[rigid-ion Morse (force field)] orthorhombic perovskite BaTiO3, (100) biaxial strain, ε = -2.4% (remark: doubtful; without LO-TO splitting): ω_max(Γ) = 676 cm-1 [lab value: unstrained BaTiO3 (Amm2): highest zone-centre phonon = 532 cm⁻¹ (Raman scattering)]
[r2SCAN+D3(BJ)] cubic diamond (C), under uniaxial strain of -1% in the [110] direction (remark: without LO-TO splitting): ω_max(Γ) = 1357 cm-1 [lab value: unstrained C (diamond, Fd-3m): highest zone-centre phonon = 1331 cm⁻¹ (Raman)]
[DFT-PBEsol] HfTa2C3 [I4/mmm, #139] (remark: without LO-TO splitting): ω_max(Γ) = 653 cm-1
[EAM (force field)] CoPtPd [P3m1, #156] (remark: without LO-TO splitting): ω_max(Γ) = 248 cm-1